formula	space group	system	experimental value	functional	remark	result
rhombohedral AsGaInP	#160	+2.4% isotropic strain within the (0001) plane	-	DFT (r2SCAN)	-	lattice constant a 4.187 Å; lattice constant c 39.77 Å; density 4.792 g/cm³; mean distance to the nearest neighbour 2.498 Å; shortest distance from Ga to its first shell of neighbours 2.447 Å; longest distance from Ga to its first shell of neighbours 2.532 Å
L12 AuCu$_{3}$	#221	-	-	DFT-PBEsol	without LO-TO splitting	highest zone-center phonon 225 cm⁻¹
rhombohedral Al$_{4}$C$_{5}$HfZr	#160	+2% isotropic strain within the (0001) plane	-	DFT (r2SCAN)	-	volume 12.3 Å³ per atom
ordered Sn$_{0.5}$Ge$_{0.5}$S	-	atomically thin sheet, uniaxial ΔL/L$_{0}$ = -1.5% along the in-plane direction orthogonal to a shortest lattice vector	-	HSE06@PBE	-	ionization energy 5.05 eV
TiNbAlC	P-3m1	-4.5% uniaxial strain along [0001]	-	DFT-PBEsol	-	volume 13.6 Å³ per atom
Ba2MgCl4I2	I4/mmm	-	-	DFT-PBEsol	-	volume 36.1 Å³ per atom
CoRhAl	P3m1	-	-	SevenNet-0 (machine-learned potential)	without LO-TO splitting	highest zone-center phonon 355 cm⁻¹
monoclinic ClN$_{2}$PTa$_{2}$	#7	+2% isotropic strain within the (010) plane	-	PET-MAD-S 1.6 (machine-learned potential)	-	volume 14.6 Å³ per atom
rhombohedral Cd$_{2}$HfO$_{6}$Sn	#146	-	-	DFT-PBE	-	elastic Debye temperature 429.0 K
SnSi4C5	I-4m2	-	-	DFT-PBE	-	elastic constant C33 332.1 GPa; elastic constant C44 189.7 GPa
hexagonal Co$_{6}$Ge$_{6}$Ti	#191	-	-	DFT (LDA)	-	density of states within about 0.4 eV of the Fermi level 0.764 states/eV per atom
Al2PAs	R3m	-2.4% biaxial strain in the (0001) plane	-	PET-OMat-S+D3(BJ) (machine-learned potential)	-	energy relative to the unstrained cell 13.87 meV/atom; mean in-plane stress, positive in tension -4.451 GPa
rhombohedral CoHf$_{2}$NiSi$_{2}$	#160	-	-	PET-OMat-S (machine-learned potential)	-	shear modulus (Hill average) 74.10 GPa; Young's modulus (Hill average) 191.2 GPa; elastic constant C11 246.0 GPa; elastic constant C12 101.0 GPa; elastic constant C13 108.1 GPa; elastic constant C33 241.9 GPa
orthorhombic SiZr	#65	Cmmm starting structure	SiZr (Cmcm): volume = 17.49 Å³/atom (diffraction)	MACE-MPA-0 (machine-learned potential)	-	volume 18.2 Å³ per atom
trigonal Co$_{2}$NiSi$_{6}$	#164	external pressure of 12 GPa	-	GFN1-xTB (tight binding)	-	volume 13.0 Å³ per atom
orthorhombic BaO$_{6}$Ru$_{2}$Sr	#38	-	-	DFT-PBE	-	formation energy -1.73 eV per atom
tetragonal As$_{2}$BaCo$_{2}$	#139	-	-	SevenNet-l3i5 (machine-learned potential)	-	volume 20.1 Å³ per atom
orthorhombic CSi	#38	+3% isotropic strain within the (001) plane	-	non-SCC DFTB (tight binding)	-	lowest optical phonon at the zone centre (negative if imaginary) 227.6 cm⁻¹
calcite-type BO$_{3}$Sc	#167	+3.6% isotropic strain within the (0001) plane	-	DFT (LDA)	-	energy relative to the unstrained cell 27.83 meV/atom; mean in-plane stress, positive in tension 12.62 GPa
trigonal AlGa$_{2}$PSb$_{2}$	#156	-	-	PET-MAD-S 1.6 (machine-learned potential)	-	bulk modulus 56 GPa
α-Ga$_{2}$O$_{3}$	#167	-	Ga2O3 (C2/m): volume = 10.44 Å³/atom (273 K, diffraction)	DFT-PBEsol	-	volume 9.7 Å³ per atom
scheelite-type GeHfO$_{4}$	-	-	-	DFT-PBE	-	computed band gap 3.97 eV
tetragonal NiRuSi$_{2}$	#123	-	-	DFT-PBE	-	density of states within about 0.2 eV of the Fermi level 0.360 states/eV per atom
trigonal C$_{3}$GePb$_{2}$	#156	-	-	DFT (LDA)	-	density of states within about 0.2 eV of the Fermi level 0.295 states/eV per atom